| Compound | Space group | System | measured | Functional | Remark | Result |
|---|---|---|---|---|---|---|
| C4H4N8 | P21/c | at 6 GPa | - | TASK | doubtful | hole effective mass m<sub>h</sub>* harmonically averaged over directions 2.115 m_e |
| Al<sub>4</sub>SiC<sub>4</sub> | P6<sub>3</sub>mc, no. 186 | - | - | SevenNet-l3i5 (machine-learned potential) | - | E<sub>f</sub> -0.16 eV per atom |
| tetragonal TaRu | - | under biaxial strain of +0.5% in the (100) plane | - | MACE-MPA-0 (machine-learned potential) | - | elastic strain energy 0.813 meV/atom; average in-plane normal stress (+ tensile, − compressive) 1.655 GPa |
| SrMg<sub>2</sub>O<sub>3</sub> | Immm, no. 71 | with the lattice vectors of BaMg<sub>2</sub>O<sub>3</sub> | - | mBJ | - | electron effective mass 0.47 m_e |
| URu₃B₂ | P6/mmm | - | a = 5.476, c = 2.96 Å (diffraction) | GGA-PBEsol | - | a-axis lattice constant 5.445 Å; lattice parameter c 2.940 Å; mass density 12.38 g/cm3; ⟨d<sub>NN</sub>⟩ 2.284 Å |
| ordered Mg<sub>0.4</sub>Zn<sub>0.6</sub>S | Imm2, no. 44 | - | - | HSE | - | a-axis lattice constant 3.894 Å; b-axis lattice constant 19.55 Å; lattice parameter c 5.511 Å; mass density 3.206 g/cm3; ⟨d<sub>NN</sub>⟩ 2.367 Å; shortest S nearest-neighbour distance 2.353 Å |
| Ca<sub>3</sub>Hg<sub>2</sub>As<sub>4</sub> | C2/m, no. 12 | - | - | DFT-LDA | - | density of states N(E) averaged over approximately E<sub>F</sub> ± 0.2 eV 0.134 states/eV per atom |
| BaSn3S4 | Cmmm | - | - | PET-OMat-S (machine-learned potential) | - | volume per atom 27.3 Å³ per atom |
| CsAgGeF<sub>6</sub> | P312, no. 149 | - | - | PBE0 | - | computed lowest direct bandgap 5.861 eV |
| MnNiSe<sub>2</sub>O<sub>8</sub> | P-3m1, no. 164 | - | - | HSE | not the ground state | B<sub>0</sub> 91 GPa |
| Li | I4/mmm, no. 139 | - | Li (Im-3m): volume 21.63 Å³/atom (293 K, diffraction) | r²SCAN | - | volume per atom 21.0 Å³ per atom |
| ordered In<sub>0.375</sub>Ga<sub>0.625</sub>As | R3m, no. 160 | R3m configuration, 12% heteroatomic pairs | - | r²SCAN | - | computed lowest direct bandgap 0.172 eV |
| YAlTa<sub>2</sub>O<sub>8</sub> | I-4, no. 82 | - | - | MACE-MPA-0 (machine-learned potential) | without LO-TO splitting | ω<sub>max</sub>(Γ) 802 cm-1 |
| Sn<sub>2</sub>GeSiO<sub>8</sub> | I-4, no. 82 | - | - | r²SCAN | - | computed band gap 2.39 eV |
| SiO<sub>2</sub> | Imma, no. 74 | - | SiO2 (P3121): volume 12.56 Å³/atom (diffraction) | PET-MAD-S 1.6 (machine-learned potential) | - | volume per atom 11.2 Å³ per atom |
| SrBiFeSnO<sub>6</sub> | R3, no. 146 | - | - | B1WC | not the ground state | net spin moment 0.50 μB per atom |
| PtCo2PdNi4 | Pmmm | - | - | GGA-PBEsol | - | net spin moment 0.89 μB per atom |
| C<sub>2</sub>H<sub>6</sub>Cd | P2<sub>1</sub>/c, no. 14 | - | volume 11.16 Å³/atom (150 K, diffraction) | rVV10 | - | volume per atom 10.4 Å³ per atom |
| Al<sub>3</sub>B<sub>2</sub>Sb<sub>5</sub> | I-4m2, no. 119 | under biaxial strain of -4.5% in the (001) plane | - | sX-LDA | - | computed band gap 0.34 eV |
| LaPtGa3 | I4mm | - | - | BLYP | - | density of states N(E) averaged over approximately E<sub>F</sub> ± 0.2 eV 0.464 states/eV per atom |
| La3Pd4Pb4 | Immm | - | - | PET-OMAD-S (machine-learned potential) | doubtful: it relaxed to a cell whose proportions differ from the given one's by over 8% | volume per atom 24.3 Å³ per atom |
| Fe5CoNi4 | Cmmm | - | - | SevenNet-l3i5 (machine-learned potential) | - | volume per atom 11.3 Å³ per atom |
| PbSn<sub>2</sub>ZnTe<sub>4</sub> | P4mm, no. 99 | under 4 GPa | - | HSE | - | computed band gap 0.00 eV |
| RhCu<sub>5</sub> | C2/m, no. 12 | - | - | r²SCAN | - | shortest interatomic distance involving Rh 2.558 Å |